Simulation summary

crystal	symmetry	functional	formation energy [eV/atom]	experimental value
orthorhombic Rb(H$_2$SeO$_3$)(HSeO$_3$)	P2$_1$2$_1$2$_1$, no. 19	r²SCAN0	-1.1	-
rhombohedral Na$_2$SrGeS$_4$	R3c, no. 161	HSE06	-1.3	-
orthorhombic CsYCdSe$_3$	Cmcm, no. 63	SCAN	-1.6	-
C14 TiMn$_2$	-	PBE+D3	-0.3	formation enthalpy -86.75 kJ/mol (298 K, drop calorimetry)
tetragonal silver gallium sulfide	-	r²SCANh	-0.7	formation enthalpy -302.8 kJ/mol, or -0.7846 eV/atom (298 K, EMF)
fluorite-type mercuric fluoride	-	HSE06+D3	-1.5	formation enthalpy -422.58 kJ/mol, or -1.4599 eV/atom (298 K)
hexagonal Ti$_2$InC	P6$_3$/mmc, no. 194	revPBE+D3	-0.7	-
α-bismuth niobate	-	r²SCAN+D3	-2.3	-